DFT results

With PET-OMAD-S (machine-learned potential), we obtain for Ti2Zn3Rh3 (Fmmm) an elastic Debye temperature of 344.4 K.

With optB88-vdW, we obtain for AlCo (P4/mmm) an elastic Debye temperature of 609.9 K. When AlCo (Pm-3m) is measured, the Debye temperature is 630 K (calorimetric, adiabatic low-temperature calorimetry).

With DFT (PBE), we obtain for Cr2CO (P-6m2) (remark: doubtful) an elastic Debye temperature of 779.3 K.

With SevenNet-l3i5 (machine-learned potential), we obtain for Sn3PbSe2Te2 (I4/mmm) an elastic Debye temperature of 187.9 K.

With DFT (PBEsol), we obtain for Ga2In2AsSb3 (Cm) (remark: doubtful) an elastic Debye temperature of 229.4 K.

With MACE-MPA-0+D3(BJ) (machine-learned potential), we obtain for BaSrZr2O6 (Cmcm) an elastic Debye temperature of 504.2 K.

With DFT (PBE), we obtain for Na4MgTe2Cl2 (I4/mmm) an elastic Debye temperature of 229.1 K.

With DFT (PBEsol), we obtain for L12 Ni3Pd an elastic Debye temperature of 452.2 K.

With DFT (PBE), we obtain for MgZn2HgSe4 (Pmm2) an elastic Debye temperature of 216.7 K.

Calculations on Ta3Nb3C5N (Pm) with MACE-MPA-0 (machine-learned potential) yield an elastic Debye temperature of 401.7 K.

Calculations on 3C-germanium carbide with DFT-LDA yield an elastic Debye temperature of 762.0 K.

Calculations on Al3FeCo2Ni2 (I4mm) with SevenNet-l3i5 (machine-learned potential) yield an elastic Debye temperature of 433.2 K.